Computed values

Al3Ni2IrY3 [P-62m]
functional: r2SCAN+rVV10
N(E) within ~0.2 eV of EF: 0.755 states/eV per atom

full-Heusler GaCo2Fe, aluminum-on-gallium substitution (AlGa), 1 in 8
functional: PBEsol+DMFT
highest long-lived on-site d-electron moment in the paramagnetic (PM) phase: 2.624 μB
maximum equal-time d-shell moment: 2.820 μB

Al2CdS3Se [P1], neutral cadmium-site vacancy (VCd), 35-atom cell
functional: DFT-PBEsol
remark: doubtful
computed maximum bandgap in the neighbourhood of the Fermi energy: 1.070 eV

Pd2AsSe [P21/c]
functional: DFT-PBEsol
volume: 18 Å³ per atom

LaBrI2 [P21/m], (010) surface, 11.4 Å film
functional: r2SCAN+D4
computed direct band gap: 2.531 eV

breyite (monocalcium silicate) [P-1], silver-on-calcium substitution (AgCa) (site 1 of 3), 1 in 6
functional: AM05
total magnetic moment per cell: 0.999 μB
largest single-site spin moment (m_max): 0.467 μB

Ru9Zn7Sb8 [Fm-3m]
functional: hybrid DFT (HSE06)
N(E) within ~0.4 eV of EF: 0.401 states/eV per atom

B-ditantalum pentoxide
functional: hybrid DFT (HSE06)
computed electronic band gap: 4.7 eV
measured: Ta2O5 (Amm2): band gap = 4.0 eV (powder, diffuse reflectance)